- WCo<sub>3</sub> (Pmmn): r²SCAN highest spin moment in any atom-centred sphere 1.50 μ_B
- Ho3SbO3 (C2/m): r²SCAN CBM effective mass 2.90 mₑ
- Ca2TaPt4Ga3 (P-4m2): r²SCAN Ta 5d electron count per atom (filled states) 4.0, occupied Ta 5d band center relative to the Fermi level -2.90 eV, Pt 5d electron count per atom (filled states) 9.0, occupied Pt 5d band center relative to the Fermi level -3.94 eV, Ga 4s electron count per atom (filled states) 1.3, occupied Ga 4s band center relative to the Fermi level -7.04 eV
- tungstenite (tungsten disulphide) (P6<sub>3</sub>/mmc): r2SCAN+rVV10 shifted to the HSE06 gap RI (long-wavelength limit) 3.28, optical permittivity ε<sub>opt</sub> 10.7, n at 589 nm 3.84, optical birefringence (λ → ∞) 0.722, refractive-index anisotropy at 589 nm 1.282, lowest photon energy with direct absorption coefficient α<sub>dir</sub> ≥ 1 μm⁻¹ 2.30 eV [measured: refractive index 2.44 (layered, uniaxial, at 1550 nm, along c, spectroscopic ellipsometry), size of the birefringence 1.31 (roughly, optically negative, for light of 1,550 nm, by spectroscopic ellipsometry, on exfoliated multilayer flakes); WS2 (3R, R3m): electronic permittivity 6.8 (along c, 77 K, derived from reflectance at 0.83 um, liquid-nitrogen temperature)]